C8H8Br2CdN2S2 (P-1): calculated and measured properties

Volume. Experiment gives 13.79 Å³/atom (298 K, diffraction). Calculations give 13.22 Å³/atom with r²SCAN+rVV10.